First-principles data

Within HSE06, YCrMoO6 [P-31c] is found to have a theoretical direct gap Eg^dir of 2.83 eV.
Within r2SCAN+rVV10 shifted to the HSE06 gap, C9H13Cl2NO2 [P21] is found to have a long-wavelength refractive index of 1.67, a high-frequency dielectric constant of 2.79, a real part of the complex refractive index at 589 nm of 1.69, a birefringence Δn at long wavelengths of 0.035, a refractive-index anisotropy at 589 nm of 0.037 and an Abbe value of 45.
La2Zn6Ga3 [P-62m] was studied in r2SCAN, where its perceptual lightness L* equals 81, its CIE 1976 a* coordinate equals -2, its CIELAB yellow-blue coordinate b* equals 1 and its chroma C* equals 2.
Within r2SCAN, LiNpSe2 [R-3m] is found to have a ΔHf of -1.8 eV/atom.
Ba2Ni3O8 [C2/m] was studied in r2SCAN+U, where its ⟨V_Bader⟩(Ba) equals 24.5 Å^3, its ⟨V_Bader⟩(Ni) equals 7.0 Å^3 and its ⟨V_Bader⟩(O) equals 12.5 Å^3.
Within r2SCAN+U, alpha-FeMoO4 [C2/m] is found to have a V/N of 13 Å^3/atom.
Within r2SCAN+rVV10, ordered BaSe0.25S0.75 [Cmmm] is found to have a theoretical energy gap of 2.4 eV.
Within r2SCAN, Pd5TlP [P4/mmm] is found to have a N(EF) of 0.15 per eV per atom.
NaLi2Cu2O4 [C2/m] was studied in r2SCAN, where its shortest Cu–O bond length equals 1.87 Å, its shortest Li–O bond length equals 1.88 Å and its shortest Na–O bond length equals 2.33 Å.
Within r2SCAN, BaCa(CO3)2 [P321] is found to have a Ba 5p PDOS per atom integrated over occupied states of 6.0, a normalized first moment of the occupied Ba 5p projected density of states about the VBM of -10.45 eV, a C 2p PDOS per atom integrated over occupied states of 1.4, a normalized first moment of the occupied C 2p projected density of states about the VBM of -5.94 eV, an O 2p PDOS per atom integrated over occupied states of 4.9 and a normalized first moment of the occupied O 2p projected density of states about the VBM of -3.08 eV.
Within r2SCAN, W5Mo3 [P4/mmm] is found to have an orbital-resolved DOS at EF for W 5d (eV⁻¹ per W atom) of 0.37 and an orbital-resolved DOS at EF for Mo 4d (eV⁻¹ per Mo atom) of 0.43.
SrAg2Ga [Pnma] was studied in r2SCAN, where its unscreened intraband plasma energy equals 2.66 eV, its lowest principal unscreened plasma frequency equals 1.93 eV, its ħω of the lowest plasmon equals 8.58 eV, its −ε′/ε″ (633 nm) equals 0.23, its solar energy absorption of an opaque layer equals 38 % and its daylight transmittance of a 10 nm film equals 22 %.
Within r2SCAN, V2NiAl [P4/mmm] is found to have a real permittivity ε′ at 633 nm of 3.0 and an imaginary part of the dielectric constant at a wavelength of 633 nm of 25.
Within r2SCAN, La4IrPd2 [C2/m] is found to have a density of states at the Fermi level with spin-orbit coupling of 0.76 per eV per atom.
Within r2SCAN, Zr2Ta [Cm] is found to have a Zr 4d PDOS per atom integrated over occupied states of 3.1, a band center ε_4d − EF of occupied Zr states of -1.45 eV, a Ta 5d PDOS per atom integrated over occupied states of 4.0 and a band center ε_5d − EF of occupied Ta states of -1.51 eV.
LiCdPdF6 [P42nm] was studied in r2SCAN shifted to the HSE06 gap, where its refractive index perpendicular to the c axis at 589 nm equals 1.70 and its refractive index n in the crystallographic c direction at λ = 589 nm equals 1.72.
Zr2RuAg [P4/mmm] was studied in r2SCAN, where its perceptual lightness L* equals 76, its CIE 1976 a* coordinate equals 2, its CIELAB yellow-blue coordinate b* equals 6 and its chroma C* equals 6.
Pd13In5 [C2/m] was studied in r2SCAN, where its ⟨q_Bader⟩(Pd) equals -0.30 e and its ⟨q_Bader⟩(In) equals 0.79 e.
Y2NiPdO6 [P21/c] was studied in HSE06, where its theoretical energy gap equals 2.9 eV.
Within r2SCAN+U, Cu2Fe3Nb(PO4)6 [P1] is found to have an energy above the hull (EAH) of 42 meV/atom and a crystal density of 3.62 g cm⁻³.
Within r2SCAN, HfRh [Pnma] is found to have a V/N of 18 Å^3/atom. In the lab, HfRh (Pm-3m) shows a volume of 16.80 Å³/atom (diffraction).
Within r2SCAN, Ti2MnFeIr2Al2 [P-4m2] is found to have a R at λ = 450 nm of 47 %, a R at λ = 550 nm of 46 %, a R at λ = 633 nm of 46 % and a R at λ = 650 nm of 47 %.
Within r2SCAN shifted to the HSE06 gap, NaBa3Ir2O9 [P63/mmc] is found to have a theoretical energy difference ΔE (absorption onset minus band gap) of 0.09 eV, a direct absorption onset at α = 10 μm⁻¹ of 1.33 eV, a direct optical absorption coefficient α at λ = 589 nm of 19 per μm and an ideal PCE at 0.5 μm absorber thickness (direct transitions only) of 29.5 %.
Within r2SCAN, Gd2Co7-type La2Ni7 is found to have a N(EF) of 0.66 per eV per atom.